Simulation summary

LDA run on Ru2CoNi in P4/mmm (remark: doubtful; without LO-TO splitting) finished: highest-frequency Γ mode without LO–TO splitting = 239 cm⁻¹
PET-OMAD-S (machine-learned potential) run on Zn2AsI in P-6m2 (remark: without LO-TO splitting) finished: highest-frequency Γ mode without LO–TO splitting = 193 cm⁻¹
REBO (force field) run on MoS2, sheet, +4.5% biaxial strain in its plane (remark: without LO-TO splitting) finished: highest-frequency Γ mode without LO–TO splitting = 487 cm⁻¹
RPBE run on VSi in Fm-3m (remark: without LO-TO splitting) finished: highest-frequency Γ mode without LO–TO splitting = 387 cm⁻¹
SevenNet-0 (machine-learned potential) run on TiCu in C2/m (remark: without LO-TO splitting) finished: highest-frequency Γ mode without LO–TO splitting = 254 cm⁻¹
SevenNet-0 (machine-learned potential) run on rock-salt ScN in Fm-3m, ε_biax = +3% in the (001) plane (remark: without LO-TO splitting) finished: highest-frequency Γ mode without LO–TO splitting = 263 cm⁻¹ [expt.: ScN (Fm-3m): highest zone-centre phonon 340.7 cm⁻¹ (film, spectroscopic ellipsometry)]
EAM (force field) run on Fe2CoPd in P4/mmm (remark: without LO-TO splitting) finished: highest-frequency Γ mode without LO–TO splitting = 258 cm⁻¹
PBEsol run on SnSi2Ge3 in I-4m2, +1.5% biaxial strain in the (001) plane, other dimensions held (remark: without LO-TO splitting) finished: highest-frequency Γ mode without LO–TO splitting = 371 cm⁻¹
PET-OMAD-S (machine-learned potential) run on GaSb2P3 in I-4m2 (remark: without LO-TO splitting) finished: highest-frequency Γ mode without LO–TO splitting = 346 cm⁻¹
PET-MAD-S 1.6 (machine-learned potential) run on ordered Ge0.25Si0.75O2 in Cmmm, ε_biax = +3% in the (010) plane (remark: without LO-TO splitting) finished: highest-frequency Γ mode without LO–TO splitting = 880 cm⁻¹
MACE-MPA-0 (machine-learned potential) run on NaRhPtBi in F-43m (remark: without LO-TO splitting) finished: highest-frequency Γ mode without LO–TO splitting = 226 cm⁻¹
GFN1-xTB (tight binding) run on ordered Sn0.1Ge0.8Si0.1 in Cm (remark: without LO-TO splitting) finished: highest-frequency Γ mode without LO–TO splitting = 320 cm⁻¹
r²SCAN run on LiBiO3 in R-3 (remark: without LO-TO splitting) finished: highest-frequency Γ mode without LO–TO splitting = 563 cm⁻¹
LDA run on CuBiPCl in P3m1 (remark: without LO-TO splitting) finished: highest-frequency Γ mode without LO–TO splitting = 292 cm⁻¹
GFN1-xTB (tight binding) run on NbWS4 in P-6m2, ε_biax = -1% in the (0001) plane (remark: without LO-TO splitting) finished: highest-frequency Γ mode without LO–TO splitting = 440 cm⁻¹
MACE-MPA-0 (machine-learned potential) run on TiNbSi4 in F222 (remark: without LO-TO splitting) finished: highest-frequency Γ mode without LO–TO splitting = 383 cm⁻¹
PBEsol run on Mg3BiPAs2 in P-6m2, at 1.5 GPa (remark: without LO-TO splitting) finished: highest-frequency Γ mode without LO–TO splitting = 427 cm⁻¹
SevenNet-l3i5 (machine-learned potential) run on MnCoNi2B4 in Pm (remark: without LO-TO splitting) finished: highest-frequency Γ mode without LO–TO splitting = 716 cm⁻¹
PET-OMat-S (machine-learned potential) run on CdPbSeTe in P3m1 (remark: without LO-TO splitting) finished: highest-frequency Γ mode without LO–TO splitting = 152 cm⁻¹
PBE run on antiperovskite Cr3GaN, -3.6% equibiaxial strain in (001), other strain components zero (remark: without LO-TO splitting) finished: highest-frequency Γ mode without LO–TO splitting = 796 cm⁻¹
EAM (force field) run on MgAgCu in Imma (remark: without LO-TO splitting) finished: highest-frequency Γ mode without LO–TO splitting = 254 cm⁻¹
rev-vdW-DF2 run on HfSSe in P2/m (remark: without LO-TO splitting) finished: highest-frequency Γ mode without LO–TO splitting = 308 cm⁻¹
PET-OMat-S (machine-learned potential) run on Cu2Al3 in P-3m1, ε_biax = -0.8% in the (0001) plane (remark: without LO-TO splitting) finished: highest-frequency Γ mode without LO–TO splitting = 345 cm⁻¹
PET-MAD-S 1.6 (machine-learned potential) run on Ta2Nb4AsP5 in Cm (remark: without LO-TO splitting) finished: highest-frequency Γ mode without LO–TO splitting = 383 cm⁻¹
PBEsol run on Sr2ZrPbO6 in Amm2 (remark: without LO-TO splitting) finished: highest-frequency Γ mode without LO–TO splitting = 731 cm⁻¹
SevenNet-0 (machine-learned potential) run on VSe2, 2D slab (remark: without LO-TO splitting) finished: highest-frequency Γ mode without LO–TO splitting = 256 cm⁻¹
PBEsol run on ordered Al0.5Ga0.5P0.5As0.5 in Pmc2_1, under 2 GPa (remark: without LO-TO splitting) finished: highest-frequency Γ mode without LO–TO splitting = 445 cm⁻¹
PET-OMat-S (machine-learned potential) run on WMo in Cmmm, -4.5% biaxial strain in the (001) plane, other dimensions held (remark: without LO-TO splitting) finished: highest-frequency Γ mode without LO–TO splitting = 280 cm⁻¹
SevenNet-l3i5 (machine-learned potential) run on Na2TaNbO6 in R-3 (remark: without LO-TO splitting) finished: highest-frequency Γ mode without LO–TO splitting = 888 cm⁻¹
PET-MAD-S 1.6 (machine-learned potential) run on ordered Sc0.75In0.25N in P4/mmm, ε_[100] = -2%, uniaxial (remark: without LO-TO splitting) finished: highest-frequency Γ mode without LO–TO splitting = 616 cm⁻¹
PET-MAD-S 1.6 (machine-learned potential) run on Ga2AlP3 in I-4m2, ε_biax = -0.8% in the (001) plane (remark: without LO-TO splitting) finished: highest-frequency Γ mode without LO–TO splitting = 448 cm⁻¹
PBE run on zinc-blende CdS (remark: without LO-TO splitting) finished: highest-frequency Γ mode without LO–TO splitting = 216 cm⁻¹ [expt.: CdS (F-43m): highest zone-centre phonon 246 cm⁻¹ (film, 4.1 nm, 100 K, in situ resonant Raman)]